ZrTiV2N4 (No. 10) ((001) in-plane biaxial strain of +2.4%) was studied in revPBE (remark: doubtful), where its N(E) within ~0.2 eV of E_F equals 0.579 states/eV per atom.
A freestanding sheet of Pb2SSe (uniaxially strained in-plane by +2%, normal to a shortest lattice vector) was studied in PET-OMat-S (machine-learned potential) (remark: without LO-TO splitting), where its highest phonon wavenumber at q = 0 (without LO–TO splitting) equals 237 cm-1.
Within DFT (PBEsol), In2PAs (No. 160) is found to have an average volume per atom of 26.8 Å3/atom.
Measurements on unstrained YAl2 (Fd-3m) find a band gap of 0 eV (a metal, no gap). cubic Laves phase YAl2 ((001) in-plane biaxial strain of -0.5%) was studied in DFT (PBE), where its calculated electronic band gap equals 0.00 eV.
Within DFT (PBEsol), Rh2Bi (No. 225) is found to have an incompressibility of 155 GPa.
HfZrN2 (P-6m2) (+3% biaxial strain in the (11-20) plane) was studied in DFT (PBEsol), where its N(E) within ~0.2 eV of E_F equals 0.298 states/eV per atom.
Within DFT (PBEsol), LuVMo2 (P2/m) is found to have an average volume per atom of 16.5 Å3/atom.
MgB2HfO6 (R-3) was studied in DFT (PBEsol), where its incompressibility equals 148 GPa.
ScAuZn (No. 194) was studied in PET-MAD-S 1.6 (machine-learned potential), where its E_form equals -0.68 eV atom⁻¹.
Within GFN1-xTB (tight binding), Al4As3P (No. 215) is found to have a lowest q = 0 optical phonon frequency ν_opt (minus sign if imaginary) of 65.57 cm-1.
Within DFT-LDA, PbGeMo2Te6 (No. 146) (+3% biaxial strain in (0001), no Poisson relaxation) is found to have a N(E) within ~0.2 eV of E_F of 0.550 states/eV per atom, an electron spin polarization in an energy window around E_F of 56.90 % and a max. atomic spin moment m_s of 1.683 μ_B.
Within DFT (PBE), cubic SrVO3 is found to have a N(E) within ~0.2 eV of E_F of 0.338 states/eV per atom and an electron spin polarization in an energy window around E_F of 15.99 %.
MgZnSn4O10 (Amm2) was studied in DFT (PBE), where its calculated minimum direct energy gap equals 1.426 eV.
Ba2HfCrO6 (No. 123) was studied in DFT-LDA, where its net magnetization equals 0.20 μB/atom.
Ba2InVO6 (No. 123) was studied in DFT (PBEsol), where its average volume per atom equals 13.4 Å3/atom.
ZrPtSi (No. 62) was studied in DFT-LDA, where its calculated electronic band gap equals 0.00 eV.
γ-TiAl (No. 123) (at p = 6 GPa) was studied in PET-OMAD-S (machine-learned potential) (remark: without LO-TO splitting), where its highest phonon wavenumber at q = 0 (without LO–TO splitting) equals 338 cm-1.
Within PET-OMat-S (machine-learned potential), Ta3Zr3Sb2 (No. 25) is found to have a lowest q = 0 optical phonon frequency ν_opt (minus sign if imaginary) of 63.00 cm-1.
Within r2SCAN meta-GGA, HfGeZrTiO8 (No. 82) ((001) in-plane biaxial strain of +0.8%) is found to have a m_e* of 2.58 m_e.
Within DFT (PBEsol), GeBiSbSe4 (No. 119) is found to have an average volume per atom of 26.0 Å3/atom.
Mg3SbH3 (Pm-3m) was studied in DFT (PBE), where its average volume per atom equals 20.7 Å3/atom.
Within PBE+D3(BJ), W2Mo2SeTe7 (No. 6) is found to have a calculated electronic band gap of 0.00 eV.
Within DFT (PBEsol), cubic perovskite RbMgF3 (No. 221) is found to have a crystal density of 4.153 g cm⁻³, a mean NN distance of 2.195 Å, a cell parameter a of 4.055 Å and an average distance from the Rb site to its 12 nearest neighbors of 2.867 Å.
GeBi2SeTe3 (No. 44) was studied in SevenNet-0 (machine-learned potential) (remark: without LO-TO splitting), where its highest phonon wavenumber at q = 0 (without LO–TO splitting) equals 181 cm-1.